{"compound": "TiAuAl2", "space_group": "#123", "method": "r2SCAN meta-GGA", "E_form [eV/atom]": -0.38}
{"compound": "Fe3PdSb8", "space_group": "#10", "method": "r2SCAN meta-GGA", "E_form [eV/atom]": -0.04}
{"compound": "1T-TaS2", "space_group": "P-3m1", "method": "rev-vdW-DF2", "E_form [eV/atom]": -1.11, "observed": "TaS2 (phase not stated): formation enthalpy -1.223 eV/atom (298.15 K)"}
{"compound": "LiSrN", "space_group": "#62", "method": "r2SCAN meta-GGA", "E_form [eV/atom]": -0.61}
{"compound": "Sr2Ir", "space_group": "P-3m1", "method": "optB86b-vdW", "E_form [eV/atom]": 0.03}
{"compound": "Hg3ZnTe4", "space_group": "#121", "method": "HSEsol", "E_form [eV/atom]": -0.34}
{"compound": "Be15CrO16", "space_group": "Cm", "method": "r2SCAN meta-GGA", "E_form [eV/atom]": -2.82}
{"compound": "Zr4MoZn3", "space_group": "#229", "method": "r2SCAN meta-GGA", "E_form [eV/atom]": -0.23}
{"compound": "CuGeAsTe", "space_group": "#29", "method": "r²SCANh", "E_form [eV/atom]": -0.10}
{"compound": "BaCu3Sn4O12", "space_group": "#204", "method": "r²SCAN+U", "E_form [eV/atom]": -1.73}
{"compound": "In2BiSb", "space_group": "#122", "method": "r²SCAN+rVV10", "E_form [eV/atom]": -0.12}
{"compound": "Na2Ni3O5", "space_group": "#12", "method": "r²SCAN+U+rVV10", "E_form [eV/atom]": -1.30}
{"compound": "Na2ZrN2", "space_group": "#164", "method": "vdW-DF3-opt2", "E_form [eV/atom]": -0.83}
{"compound": "Ge2Te", "space_group": "#63", "method": "rVV10", "E_form [eV/atom]": 0.01}
{"compound": "zvyagintsevite (Pd3Pb)", "method": "GGA-PBEsol", "E_form [eV/atom]": -0.30, "observed": "formation enthalpy -118 kJ/mol, or -0.307 eV per atom (give or take 0.032, by direct synthesis calorimetry)"}
{"compound": "FeAl", "space_group": "P4/mmm", "method": "r2SCAN meta-GGA", "E_form [eV/atom]": -0.20, "observed": "FeAl (Pm-3m): formation enthalpy -51.1 kJ/mol (298 K)"}
{"compound": "La2Pd12Si7", "space_group": "#174", "system": "without spin polarization", "method": "r2SCAN meta-GGA", "E_form [eV/atom]": -0.81}
{"compound": "La2ZnO4", "space_group": "#62", "method": "r²SCAN+D4", "E_form [eV/atom]": -3.10}
{"compound": "Mg7Cd24ZnTe32", "space_group": "#42", "method": "HSEsol", "E_form [eV/atom]": -0.64}
{"compound": "Ni3AlO6", "space_group": "#11", "method": "r2SCAN meta-GGA", "E_form [eV/atom]": -1.54}
{"compound": "Zn5In2S8", "space_group": "#119", "method": "r2SCAN meta-GGA", "E_form [eV/atom]": -0.89}
{"compound": "SrRh6Sb4", "space_group": "#187", "method": "r2SCAN meta-GGA", "E_form [eV/atom]": -0.60}
{"compound": "ZnPtF6", "space_group": "#148", "method": "r²SCAN+rVV10", "E_form [eV/atom]": -1.98}
{"compound": "LiGeSbTe3", "space_group": "#1", "method": "r²SCAN+rVV10", "E_form [eV/atom]": -0.35}
{"compound": "RbYBr4", "space_group": "#15", "method": "r²SCAN+rVV10", "E_form [eV/atom]": -2.07}
{"compound": "LiGdTe2", "space_group": "R-3m", "method": "r2SCAN meta-GGA", "E_form [eV/atom]": -1.51}
{"compound": "Nd2TeS2", "space_group": "Pnma", "method": "r²SCAN+rVV10", "E_form [eV/atom]": -2.17}
{"compound": "Mg2InSbN4", "space_group": "#7", "method": "r2SCAN meta-GGA", "E_form [eV/atom]": -0.44}
{"compound": "CaAl2Si2", "space_group": "#139", "method": "r2SCAN meta-GGA", "E_form [eV/atom]": -0.24}
{"compound": "CaIn2P2", "space_group": "#194", "method": "r²SCAN+rVV10", "E_form [eV/atom]": -0.77}
{"compound": "Ti6Ga2C", "space_group": "#164", "method": "GGA-PBEsol", "E_form [eV/atom]": -0.51}
{"compound": "BiAlO3", "space_group": "Pcca", "method": "r2SCAN meta-GGA", "E_form [eV/atom]": -2.27}